At the r²SCAN level, alpha-WB (No. 141) (-3% uniaxial strain along [001]) shows a lattice constant a of 3.160 Å, a lattice constant c of 16.40 Å, a density of 15.79 g/cm³, a mean distance to the nearest neighbour of 2.108 Å, a shortest distance from B to its first shell of neighbours of 1.893 Å and a longest distance from B to its first shell of neighbours of 1.893 Å. In experiments on unstrained WB (tetragonal, I41/amd), a = 3.1, c = 17 Å. In experiments on unstrained WB (α, tetragonal, I41/amd), the density is 16 g/cm³ (theoretical density).

At the GGA-PBE level, ZnPtO3 (Cmcm) (at 4 GPa) shows a lattice constant a of 3.079 Å, a lattice constant b of 9.538 Å, a lattice constant c of 7.102 Å, a density of 9.825 g/cm³ and a mean distance to the nearest neighbour of 2.028 Å.

According to GGA-PBE, Ba2ZrTiO6 (No. 123) has a lattice constant a of 5.830 Å, a lattice constant c of 4.160 Å, a density of 5.986 g/cm³, a mean distance to the nearest neighbour of 2.206 Å, a shortest distance from Zr to its first shell of neighbours of 2.080 Å and a longest distance from Zr to its first shell of neighbours of 2.125 Å.

According to GGA-PBEsol, GaAl2As3 (I-4m2) (+1% uniaxial strain along [001]) has a lattice constant a of 4.003 Å, a lattice constant c of 17.18 Å, a density of 4.205 g/cm³, a mean distance to the nearest neighbour of 2.460 Å, a shortest distance from Al to its first shell of neighbours of 2.460 Å and a longest distance from Al to its first shell of neighbours of 2.462 Å.

According to GGA-PBE, InGaO3 (No. 194) has a lattice constant a of 3.369 Å, a lattice constant c of 12.22 Å, a density of 6.429 g/cm³, a mean distance to the nearest neighbour of 2.017 Å, a shortest distance from O to its first shell of neighbours of 1.945 Å and a longest distance from O to its first shell of neighbours of 2.218 Å. Measurements on it find a = 3.31, c = 12.039 Å (database record of J. Inorg. Nucl. Chem. 30).

At the GGA-PBEsol level, MnFePtNi (No. 47) (-1.6% biaxial strain in the (001) plane) shows a lattice constant a of 3.580 Å, a lattice constant b of 3.602 Å, a lattice constant c of 3.738 Å, a density of 12.56 g/cm³, a mean distance to the nearest neighbour of 2.540 Å and a shortest distance from Pt to its first shell of neighbours of 2.540 Å.

At the GGA-PBEsol level, Cu2In2S3Se (No. 5) (+1% uniaxial strain along [010]) shows a lattice constant a of 12.43 Å, a lattice constant b of 5.607 Å, a lattice constant c of 5.525 Å, a density of 5.119 g/cm³, a mean distance to the nearest neighbour of 2.347 Å and a shortest distance from In to its first shell of neighbours of 2.494 Å.

According to GGA-PBEsol, SnSi3 (R3m) (+3% uniaxial strain along [0001]) has a lattice constant a of 4.009 Å, a lattice constant c of 20.45 Å, a density of 3.552 g/cm³, a mean distance to the nearest neighbour of 2.431 Å, a shortest distance from Si to its first shell of neighbours of 2.377 Å and a longest distance from Si to its first shell of neighbours of 2.644 Å.

At the GGA-PBE level, RbPb2PBr2 (P-6m2) (-2% biaxial strain in the (0001) plane) shows a lattice constant a of 4.215 Å, a lattice constant c of 12.71 Å, a density of 5.866 g/cm³, a mean distance to the nearest neighbour of 3.168 Å, a shortest distance from Br to its first shell of neighbours of 3.367 Å and a longest distance from Br to its first shell of neighbours of 3.368 Å.

According to GGA-PBEsol, InGaAlN3 (No. 44) has a lattice constant a of 3.257 Å, a lattice constant b of 3.259 Å, a lattice constant c of 13.90 Å, a density of 5.705 g/cm³, a mean distance to the nearest neighbour of 1.964 Å and a shortest distance from N to its first shell of neighbours of 1.911 Å.

According to PBE+U, Ca2CoO3F (No. 67) has a lattice constant a of 5.281 Å, a lattice constant b of 5.377 Å and a lattice constant c of 12.45 Å.

According to GGA-PBEsol, a sheet of ZrSSe has a lattice constant a of 3.687 Å, a mean distance to the nearest neighbour of 2.590 Å, a height between the outermost atoms of 3.026 Å, a shortest distance from Se to its first shell of neighbours of 2.684 Å and a longest distance from Se to its first shell of neighbours of 2.684 Å.

At the r²SCAN level, Y4P2S3 (No. 187) shows a lattice constant a of 8.204 Å, a lattice constant c of 3.840 Å, a density of 3.812 g/cm³ and a mean distance to the nearest neighbour of 2.725 Å.

According to GGA-PBEsol, YPtSb (No. 216) has a lattice constant a of 6.530 Å, a density of 9.678 g/cm³ and a mean distance to the nearest neighbour of 2.828 Å. Experiment gives YPtSb (F-43m) a = 6.516 Å (diffraction).

According to r²SCAN, PbZnSnSe4 (I-4) has a lattice constant a of 5.682 Å, a lattice constant c of 13.65 Å, a density of 5.327 g/cm³, a mean distance to the nearest neighbour of 2.565 Å, a shortest distance from Zn to its first shell of neighbours of 2.490 Å and a longest distance from Zn to its first shell of neighbours of 2.490 Å.

At the PBE+D3(BJ) level, HfZrS2Se2 (P3m1) shows a lattice constant a of 3.670 Å, a lattice constant c of 11.81 Å, a density of 5.925 g/cm³ and a mean distance to the nearest neighbour of 2.588 Å.

According to GGA-PBEsol, Co3Pd3In2Bi2 (Pmm2) (-1% biaxial strain in the (010) plane) has a lattice constant a of 4.344 Å, a lattice constant b of 5.330 Å, a lattice constant c of 7.532 Å, a density of 10.89 g/cm³, a mean distance to the nearest neighbour of 2.525 Å and a shortest distance from Co to its first shell of neighbours of 2.384 Å.

At the rev-vdW-DF2 level, Mo2STe3 (P3m1) shows a lattice constant a of 3.439 Å, a lattice constant c of 13.61 Å, a density of 7.230 g/cm³ and a mean distance to the nearest neighbour of 2.632 Å.

According to GGA-PBE, Cu2MgSiO4 (P-3m1) (at 6 GPa) has a lattice constant a of 2.895 Å, a lattice constant c of 11.59 Å, a density of 4.807 g/cm³, a mean distance to the nearest neighbour of 1.839 Å, a shortest distance from Si to its first shell of neighbours of 1.890 Å and a longest distance from Si to its first shell of neighbours of 1.890 Å.

At the LDA level, Ir5Co3Al8 (Amm2) (+1% biaxial strain in the (100) plane) shows a lattice constant a of 2.902 Å, a lattice constant b of 5.900 Å, a lattice constant c of 23.46 Å, a density of 11.19 g/cm³, a mean distance to the nearest neighbour of 2.506 Å and a shortest distance from Co to its first shell of neighbours of 2.446 Å.

According to GGA-PBE, LaGd3O6 (No. 6) has a lattice constant a of 6.012 Å, a lattice constant b of 3.781 Å, a lattice constant c of 6.605 Å, a density of 7.815 g/cm³, a mean distance to the nearest neighbour of 2.320 Å and a β of the conventional cell of 90.32 °.

At the GGA-PBE level, LaGaO3 (No. 74) (+0.75% uniaxial strain along [001]) shows a lattice constant a of 5.536 Å, a lattice constant b of 7.837 Å, a lattice constant c of 5.640 Å, a density of 6.966 g/cm³, a mean distance to the nearest neighbour of 2.087 Å and a shortest distance from La to its first shell of neighbours of 2.394 Å. Experiment gives unstrained LaGaO3 (perovskite, Pnma) a density of 7.208 g/cm³ (from unit-cell volume).

At the r²SCAN level, KMgBiH6 (No. 156) shows a lattice constant a of 6.203 Å, a lattice constant c of 4.343 Å, a density of 3.194 g/cm³ and a mean distance to the nearest neighbour of 1.914 Å.

At the GGA-PBEsol level, Mg4CdZnAs4 (No. 6) shows a lattice constant a of 6.728 Å, a lattice constant b of 4.196 Å, a lattice constant c of 7.294 Å, a density of 4.635 g/cm³, a mean distance to the nearest neighbour of 2.631 Å and a β of the conventional cell of 90.45 °.

According to PBE+D3(BJ), Sn4TiS2Se8 (No. 164) (at 6 GPa) has a lattice constant a of 3.665 Å, a lattice constant c of 27.52 Å, a density of 6.322 g/cm³, a mean distance to the nearest neighbour of 2.619 Å and a mean distance from the Ti site to its 6 nearest neighbours of 2.560 Å.

According to PBE+U, GdPt2GeSi (P4/nmm) has a lattice constant a of 4.273 Å and a lattice constant c of 10.07 Å.

According to GGA-PBEsol, ordered Zr0.5Ti0.5O2 (No. 8) (+1% biaxial strain in the (001) plane) has a lattice constant a of 12.78 Å, a lattice constant b of 3.933 Å, a lattice constant c of 9.007 Å, a density of 4.210 g/cm³, a mean distance to the nearest neighbour of 1.898 Å and a shortest distance from O to its first shell of neighbours of 1.757 Å. In experiments on unstrained Zr0.5Ti0.5O2 (orthorhombic, Pbcn), the density is 5.15 g/cm³ (theoretical density from unit cell).

At the r²SCAN level, cubic CsPbBr3 (+1.6% uniaxial strain along [111]) shows a lattice constant a of 5.951 Å, a density of 4.571 g/cm³, a mean distance to the nearest neighbour of 3.216 Å, a shortest distance from Pb to its first shell of neighbours of 2.975 Å, a longest distance from Pb to its first shell of neighbours of 2.975 Å and a mean transverse strain of -0.630 %. In the lab, unstrained CsPbBr3 (orthorhombic, Pnma) shows a density of 4.87 g/cm³ (300 K). In the lab, unstrained CsPbBr3 (perovskite, Pm-3m) shows a = 5.874 Å (high-temperature form).

At the GGA-PBEsol level, NaLiMn2O4 (P2) (-3% uniaxial strain along [001]) shows a lattice constant a of 2.827 Å, a lattice constant b of 5.872 Å, a lattice constant c of 4.715 Å, a density of 4.324 g/cm³, a mean distance to the nearest neighbour of 1.966 Å and a shortest distance from O to its first shell of neighbours of 1.870 Å.

According to GGA-PBEsol, ScPb2SbO6 (No. 123) (-3% uniaxial strain along [110]) has a lattice constant a of 5.658 Å, a lattice constant c of 4.100 Å, a density of 8.574 g/cm³, a mean distance to the nearest neighbour of 2.143 Å, a shortest distance from Sc to its first shell of neighbours of 2.010 Å and a longest distance from Sc to its first shell of neighbours of 2.114 Å.

At the GGA-PBEsol level, SiC (No. 12) shows a lattice constant a of 13.62 Å, a lattice constant b of 2.804 Å, a lattice constant c of 11.00 Å, a density of 3.086 g/cm³, a mean distance to the nearest neighbour of 1.772 Å and a β of the conventional cell of 124.7 °. Measurements on SiC (α (6H), P63mc) find a density of 3.2 g/cm³.

At the GGA-PBEsol level, GeS (R3m) shows a lattice constant a of 3.759 Å, a density of 4.535 g/cm³, a mean distance to the nearest neighbour of 2.566 Å and a shortest distance from S to its first shell of neighbours of 2.566 Å. Experimentally, GeS (amorphous) has a density of 3.31 g/cm³ (freshly precipitated powder).